r²SCAN run on AuNi5Pt4 (P4/mmm, tetragonal), FM finished: theoretical E_gap = 0.0 eV
evGW0@r2SCAN run on Ba3O9Ti2Zr (Amm2, orthorhombic), P = 3 GPa finished: theoretical E_gap = 4.0 eV
OFR2 run on V5Se4 (I4/m) finished: theoretical E_gap = 0.0 eV
HSE06 run on Hg3MgS4 (R3m, rhombohedral), (0001) plane strained biaxially by +0.8% finished: theoretical E_gap = 0.9 eV
HSE06@PBE run on HfO8Zr3 (Pmm2, orthorhombic) finished: theoretical E_gap = 6.2 eV
LDA run on calcium ferrite-type CaAl2O4 (Pnma) finished: theoretical E_gap = 4.7 eV
SCAN+rVV10 run on TaP (I41md), +2% uniaxial strain along [001], other dimensions held finished: theoretical E_gap = 0.0 eV [expt.: unstrained TaP (I41md): band gap = 0 eV (metallic, no gap)]
HSE06 run on MnZnF4 (Pnc2) (remark: not the ground state) finished: theoretical E_gap = 3.8 eV
B3PW91 run on rhombohedral KNbO3 (R3m), -2% biaxial strain in the (10-10) plane finished: theoretical E_gap = 3.3 eV
sX-LDA run on Hg2PbTe4Zn (I-4, tetragonal) finished: theoretical E_gap = 0.8 eV
HSE06 run on CSi5Sn2 (I-4, tetragonal), (001) plane strained biaxially by +1.2% finished: theoretical E_gap = 0.7 eV
rMGGAC run on CuGa2Te4 (P-42m, tetragonal) finished: theoretical E_gap = 0.0 eV
HSE06 run on CCuMnSc2 (P4/mmm, tetragonal) (remark: not the ground state) finished: theoretical E_gap = 0.0 eV
HSE06 run on ScZn3AlO6 (R3m) finished: theoretical E_gap = 3.8 eV
optPBE-vdW run on delafossite CuGaO2 finished: theoretical E_gap = 0.8 eV [expt.: band gap = 2.55 eV (powder, optical absorption)]
PBEsol run on CdCs4Sn2Zn (C2/m, monoclinic) finished: theoretical E_gap = 0.4 eV
PBEsol+D3(BJ) run on BaGeHg (P63/mmc, hexagonal) finished: theoretical E_gap = 0.0 eV
HISS+SOC run on Nb2ReS8V (Imm2, orthorhombic) finished: theoretical E_gap = 0.0 eV
LAK run on C2InLa6Sb (Fm-3m, cubic) finished: theoretical E_gap = 0.0 eV
mTASK run on S2Se4TiW2 (P3m1, trigonal), uniaxially strained by -2.4% along [11-20] finished: theoretical E_gap = 0.0 eV
PBEsol run on B5Ga2N6P (R3m, rhombohedral), (0001) plane strained biaxially by +1% finished: theoretical E_gap = 0.0 eV
HSE12s run on CsNa2Sb (R3m) finished: theoretical E_gap = 0.6 eV
WC run on antiperovskite GeOSr3 (Pnma, orthorhombic) finished: theoretical E_gap = 0.3 eV
r²SCAN run on wolframite-type scandium tantalate (P2/c, monoclinic), uniaxially strained by +2.4% along [010] finished: theoretical E_gap = 4.6 eV
rev-vdW-DF2 run on PbCl2-type stannous chloride, initial structure: P21/c finished: theoretical E_gap = 3.1 eV [expt.: band gap = 3.9 eV]
r²SCAN run on Ga5Al3Se7S (P3m1), at 2 GPa finished: theoretical E_gap = 1.1 eV
r²SCAN run on P3Cl14Br (I4/m) finished: theoretical E_gap = 2.1 eV
PBEsol+SOC run on rock salt scandium phosphide finished: theoretical E_gap = 0.0 eV [expt.: band gap = 1.1 eV (p to d gap)]
HSE06 run on BaAu2SiS3Se (P1) finished: theoretical E_gap = 1.8 eV
GW (G₀W₀@PBE) run on Ba2O6PbTi (Fm-3m, cubic) finished: theoretical E_gap = 2.6 eV
AM05 run on VRuCo2 (P4/mmm) finished: theoretical E_gap = 0.0 eV
DD-r2SCANH run on C4H9NO4Se (Pc, monoclinic), (001) plane strained biaxially by +1.6% finished: theoretical E_gap = 7.3 eV